{"formula": "Cr5 Cs1 S6 Te2", "sg": "C2/m, no. 12", "xc": "DFT (r2SCAN)", "volume [Å³ per atom]": 22.0}
{"formula": "ThCr2Si2-type LuIr₂Si₂", "xc": "DFT (r2SCAN)", "volume [Å³ per atom]": 16.0}
{"formula": "Rh1 Sr1", "sg": "Pnma, no. 62", "xc": "DFT (r2SCAN)", "volume [Å³ per atom]": 27.4}
{"formula": "O8 V7", "sg": "C2, no. 5", "xc": "r2SCAN+U", "volume [Å³ per atom]": 10.3}
{"formula": "O6 Pu2 Sr1", "sg": "P3₁12, no. 151", "xc": "DFT (r2SCAN)", "volume [Å³ per atom]": 13.2}
{"formula": "Co3 O4 Zn1", "sg": "Pmn2₁, no. 31", "xc": "DFT (r2SCAN)", "volume [Å³ per atom]": 11.7}
{"formula": "Y2Sc5Cl10", "sg": "C2/m", "xc": "DFT (r2SCAN)", "volume [Å³ per atom]": 26.3}
{"formula": "O1 Sr1", "sg": "P6₃/mmc, no. 194", "xc": "DFT (r2SCAN)", "volume [Å³ per atom]": 16.9, "experiment": "O1 Sr1 (Fm-3m): volume 14.99 Å³/atom (diffraction)"}
{"formula": "Gd1 Rh2 Zn1", "sg": "Fm-3m, no. 225", "xc": "DFT (r2SCAN)", "volume [Å³ per atom]": 16.7}
{"formula": "Bi1 K1 Na2", "sg": "Fm-3m, no. 225", "xc": "DFT (r2SCAN)", "volume [Å³ per atom]": 30.4}
{"formula": "Al1 P1", "sg": "Pm-3n, no. 223", "xc": "DFT (r2SCAN)", "volume [Å³ per atom]": 25.4}
{"formula": "Ag1 Cs1 F3", "sg": "Pm-3m, no. 221", "xc": "DFT (r2SCAN)", "volume [Å³ per atom]": 17.3, "experiment": "Ag1 Cs1 F3 (I4/mcm): volume 17.94 Å³/atom (diffraction)"}
{"formula": "cubic Cs₃Sb", "sg": "Fm-3m, no. 225", "xc": "r2SCAN+rVV10", "volume [Å³ per atom]": 46.8}
{"formula": "Ca3 Mo2 O12 Ta2", "sg": "Pm, no. 6", "xc": "r2SCAN+U", "volume [Å³ per atom]": 12.5}
{"formula": "F12 Fe3 Pd1", "sg": "C2/c, no. 15", "xc": "r2SCAN+U", "volume [Å³ per atom]": 12.6}
{"formula": "C2 Cr1 O7 Rb3", "sg": "Cmmm, no. 65", "xc": "r2SCAN+U", "volume [Å³ per atom]": 15.0}
{"formula": "F6 Ni1 Rh1", "sg": "R-3, no. 148", "xc": "r2SCAN+U", "volume [Å³ per atom]": 11.9}
{"formula": "Cd3 Ga1 Sb3", "sg": "P2₁2₁2₁, no. 19", "xc": "r2SCAN+rVV10", "volume [Å³ per atom]": 29.6}
{"formula": "N4 Si3", "sg": "Cmc2₁, no. 36", "xc": "DFT (r2SCAN)", "volume [Å³ per atom]": 11.2, "experiment": "N4 Si3 (P63/m): volume 10.40 Å³/atom (295 K, diffraction)"}
{"formula": "Chevrel-phase LiMo6Se8", "sg": "R-3", "xc": "DFT-PBEsol", "volume [Å³ per atom]": 19.6}
{"formula": "Cl1 O1 Rh1", "sg": "Pmmn, no. 59", "xc": "r2SCAN+rVV10", "volume [Å³ per atom]": 16.1}
{"formula": "P2 Sr1 Tc2", "sg": "I4/mmm, no. 139", "xc": "DFT-PBE", "volume [Å³ per atom]": 18.7}
{"formula": "Cs1 Rb1 S1", "sg": "F-43m, no. 216", "xc": "DFT-PBE", "volume [Å³ per atom]": 43.3}
{"formula": "α-BaAl₂Ge₂", "xc": "DFT (r2SCAN)", "volume [Å³ per atom]": 24.1, "experiment": "volume 23.98 Å³/atom (diffraction)"}
{"formula": "Ba2 Co1 O6 Ta1", "sg": "I4/mmm, no. 139", "xc": "DFT (r2SCAN)", "volume [Å³ per atom]": 13.3}
{"formula": "Lu1 Ni1 Sc1 Si2", "sg": "C2/m, no. 12", "xc": "DFT (r2SCAN)", "volume [Å³ per atom]": 16.8}
{"formula": "In1 Ir1 S1", "sg": "Pmn2₁, no. 31", "xc": "DFT (r2SCAN)", "volume [Å³ per atom]": 18.4}
{"formula": "Ga1 Sr1 Zn1", "sg": "P6₃/mmc, no. 194", "xc": "DFT (r2SCAN)", "volume [Å³ per atom]": 25.0}
{"formula": "RbNaO", "sg": "P4/nmm", "xc": "DFT-PBEsol", "volume [Å³ per atom]": 17.7}
{"formula": "C4 Cr1 Sc3", "sg": "Immm, no. 71", "xc": "DFT (r2SCAN)", "volume [Å³ per atom]": 11.5}
{"formula": "F18 Mn4 Rb7", "sg": "R3m, no. 160", "xc": "r2SCAN+U", "volume [Å³ per atom]": 21.3}
{"formula": "Cd1 Ge1 O3", "sg": "I-4, no. 82", "xc": "DFT (r2SCAN)", "volume [Å³ per atom]": 19.1, "experiment": "Cd1 Ge1 O3 (C2/c): volume 12.98 Å³/atom (diffraction)"}